With vdW-DF, we obtain for RuNi2Ge [Fm-3m] a DOS near E_F (about ±0.2 eV) of 1.430 states/eV per atom and a ⟨v_F⟩ of 1.642 10⁵ m/s.

With DFT (r2SCAN), we obtain for orthorhombic MoAg [Cmmm] (uniaxial strain ∥ [100]: -2.4%) a calculated energy gap of 0.0 eV.

Calculations on Y2O2Te [I4/mmm] with GW (G0W0 from PBEsol) yield a calculated minimum direct band gap of 3.254 eV.

Calculations on tetragonal LaC2 [I4/mmm] with DFT-PBEsol yield a V/N of 16 Å³/atom. In the lab, it shows a volume of 16.95 Å³/atom (diffraction).

Calculations on HfGeO4 [P-421m] with DFT (r2SCAN) yield a calculated energy gap of 3.1 eV.

Calculations on Sn4ZrSe9Te [P3m1] with PBE+rVV10L (remark: doubtful: it includes the strain energy of another functional's geometry) yield a ΔE_f of -0.5 eV/atom.

Calculations on monoclinic In₆P₅As [Pm] (+1% isotropic strain within the (001) plane) with DFT-PBEsol yield a unit cell dimension a of 7.312 Å, a unit-cell parameter b of 4.225 Å, a cell parameter along the c axis of 10.18 Å, a density of 4.853 g/cm^3, an average nearest-neighbour interatomic distance of 2.556 Å and a smallest first-neighbour distance of indium of 2.545 Å.

Calculations on trigonal CdZnS₂ [P3m1] with DFT (LDA) yield a V/N of 21 Å³/atom.

With HSE06@PBE, we obtain for beta-Ag₂HgI₄ (+1.2% isotropic strain within the (001) plane) a calculated minimum direct band gap of 2.172 eV. In experiments on Ag2HgI4 (I-4), the band gap is 2.45 eV (nanostructure, diffuse reflectance).

Calculations on trigonal CsLi₃S₂ [P3̄m1] ((0001) plane strained biaxially by +2%, remaining dimensions unchanged) with r2SCAN+SOC yield an effective mass of electrons of 0.45 mₑ.

Calculations on InN (uniaxial strain ∥ [0001]: -1.5%) with DFT-PBEsol (remark: without LO-TO splitting) yield a maximum zone-center phonon frequency (no LO-TO splitting) of 568 cm^-1. In experiments on InN (F-43m), the highest zone-centre phonon is 457 cm⁻¹ (film, Raman scattering).

With DFT-PBE, we obtain for monoclinic PtPdNi₂Si₄ [Pm] a smallest first-neighbour distance of palladium of 2.357 Å and a longest Pd–neighbour distance in the first coordination sphere of 2.822 Å.

With DFT-PBE, we obtain for tetragonal La₂CoGa₇ [P4̄m2] a ΔE_f of -0.5 eV/atom.

Calculations on a sheet of InCl with RPBE yield an ionization potential of 5.1 eV.

Calculations on orthorhombic BaCaAu₂Si₂ [Pmm2] with DFT-PBE yield a DOS near E_F (about ±0.2 eV) of 0.581 states/eV per atom.

With DFT (r2SCAN), we obtain for InGaAl2Sb4 [P-4m2] a V/N of 31 Å³/atom.